Calculated properties

Cu7Te (No. 225); PET-MAD-S 1.6 (machine-learned potential) (remark: without LO-TO splitting); highest phonon wavenumber at q = 0 (without LO–TO splitting): 229 1/cm
Pt2TeSSe2 (No. 12); HSE06+D3(BJ) (remark: doubtful: it relaxed to a cell whose proportions differ from the given one's by over 8%); density of states N(E) averaged over approximately E_F ± 0.4 eV: 0.201 states/eV per atom; mixing energy relative to PtSSe and PtTeSe in the P2/m structure: 37.16 meV atom⁻¹
Zr4CN3 (No. 166), external pressure of 3 GPa; PBEsol (remark: without LO-TO splitting); highest phonon wavenumber at q = 0 (without LO–TO splitting): 611 1/cm
TiTa2B4 (No. 71); HSEsol; density of states N(E) averaged over approximately E_F ± 0.2 eV: 0.144 states/eV per atom
ZnHgSe2 (No. 8); Stillinger-Weber (force field); polycrystalline shear wave velocity: 1.795 km s⁻¹; Debye temperature derived from elastic moduli: 204.1 K
Na2SiSeO6 (No. 146), (11-20) plane strained biaxially by +2.25%; r2SCAN+D4; mean atomic volume: 11 Å^3/atom
B7NSb6 (No. 146); r2SCAN (remark: without LO-TO splitting); highest phonon wavenumber at q = 0 (without LO–TO splitting): 743 1/cm
Nb3Rh (Pm-3n); LDA; heat of formation: -0.3 eV atom⁻¹
NbTiS4 (No. 2); HISS; density of states N(E) averaged over approximately E_F ± 0.4 eV: 0.324 states/eV per atom
Pd4InGaAl4 (No. 12), -2% uniaxial deformation along [001]; r2SCAN (remark: without LO-TO splitting); highest phonon wavenumber at q = 0 (without LO–TO splitting): 336 1/cm
K2FeGeTe4 (No. 121), +0.5% uniaxial deformation along [001]; HSE06; mean atomic volume: 33 Å^3/atom
HfRh2Pt (P4/mmm), on the lattice of HfRh2Ni; HSE06 (remark: without LO-TO splitting); highest phonon wavenumber at q = 0 (without LO–TO splitting): 252 1/cm
Sb2SSeTe (No. 11), (010) plane strained biaxially by +3%; rVV10; mean atomic volume: 31 Å^3/atom
GeSn8C (No. 160); MACE-MPA-0 (machine-learned potential); elastic constant C44: 10.02 GPa; polycrystalline Poisson's ratio ν (Hill average): 0.366; hardness (Vickers, empirical estimate): 1.850 GPa; longitudinal sound speed in the polycrystalline material: 3.203 km s⁻¹; polycrystalline shear wave velocity: 1.471 km s⁻¹; Debye temperature derived from elastic moduli: 158.2 K
LuCuO2 (No. 194); PBEsol; average electron effective mass: 0.65 m_0
AgAu3Sn (No. 8); r2SCAN-L (remark: doubtful: it includes the strain energy of another functional's geometry); mixing energy relative to Ag4Sn and Au4Sn in the I4/m structure: -32.07 meV atom⁻¹
BeCdGeO4 (No. 82); r2SCAN; lattice constant a: 4.810 angstrom; c-axis lattice parameter: 7.259 angstrom; calculated density: 5.102 g/cm³; average nearest-neighbor distance: 1.727 angstrom; mean O–neighbor distance (2 nearest neighbors): 1.689 angstrom
Ga5P2As2Sb (No. 160); r2SCAN; minimum optical phonon frequency ω_min at the Γ point (imaginary modes negative): 40.83 1/cm
Li2Al2Se3Te (C2); PBEsol; heat of formation: -1.0 eV atom⁻¹
Ba2LaNbO6 (C2/m), +2% uniaxial strain along [100], other dimensions held; HSE06; computed electronic band gap: 4.6 eV
Rb2CuAuC4 (No. 47), external pressure of 1 GPa; Hartree-Fock+SOC (remark: without LO-TO splitting); highest phonon wavenumber at q = 0 (without LO–TO splitting): 2263 1/cm
Mg3ZnSe4 (No. 38), (010) plane strained biaxially by +2%; optPBE-vdW; strain energy: 4.689 meV atom⁻¹; mean biaxial stress (tension positive): 1.385 GPa
Ti2HgCl4 (C2/m), at 1 GPa; r2SCAN+D3(BJ); computed lowest direct band-gap energy E_dir: 0.388 eV
B2 PdIn, (111) in-plane biaxial strain of +2%, no out-of-plane cell relaxation; HSE06; density of states N(E) averaged over approximately E_F ± 0.2 eV: 0.276 states/eV per atom; mean carrier speed at the Fermi energy: 12.62 10⁵ m/s; strain energy: 12.55 meV atom⁻¹; mean biaxial stress (tension positive): 5.360 GPa
Pt2Mo-type VNi2, (010) plane strained biaxially by -0.8%; OFR2; density of states N(E) averaged over approximately E_F ± 0.2 eV: 0.841 states/eV per atom; mean carrier speed at the Fermi energy: 3.580 10⁵ m/s
Mg2CdZn2Se5 (No. 160), (0001) plane strained biaxially by +1%; r2SCAN; static ε_r: 9
GaAlNP (P3m1); PBEsol; minimum optical phonon frequency ω_min at the Γ point (imaginary modes negative): 65.85 1/cm
InGaSe2I2 (Cm); rVV10; direction-averaged hole mass m_h (harmonic mean): 0.378 m_0; G_H: 7.88 GPa; Hill-averaged Young's modulus: 20.69 GPa; polycrystalline Poisson's ratio ν (Hill average): 0.313
ZnAlAsS (No. 160), (0001) plane strained biaxially by -1.2%; PBEsol+D3(BJ); strain energy: 3.189 meV atom⁻¹; mean biaxial stress (tension positive): -1.974 GPa
MgCdZnSe3 (No. 8); r2SCAN+D3(BJ); heat of formation: -1.0 eV atom⁻¹
Be2SnSiP4 (No. 82); PBEsol; heat of formation: -0.3 eV atom⁻¹
anatase TiO2 (No. 141), shear strain of +4.5% between the [100] and [001] directions; LDA+U; computed lowest direct band-gap energy E_dir: 2.774 eV [lab value: unstrained TiO2 (anatase, I41/amd): smallest direct gap 3.98 eV (experiment quoted from earlier work)]